[r2SCAN] orthorhombic In₂Al₃P₃S₃ (space group #25): volume per atom = 23.2 Å3/atom
[r2SCAN] monoclinic PtFe₄Ni₃ (space group #5), [100] axis strained by +4.5%, remaining dimensions unchanged: total magnetic moment per atom = 1.78 μ_B/atom
[HSE06+D3] triclinic C₄H₅N₃O₂ (space group #1): volume per atom = 9.6 Å3/atom [observed: volume 9.69 Å³/atom (105 K, diffraction)]
[vdW-DF2] trigonal TiMoNbO₆ (space group #163) (remark: not the ground state): maximum local spin moment = 2.136 μB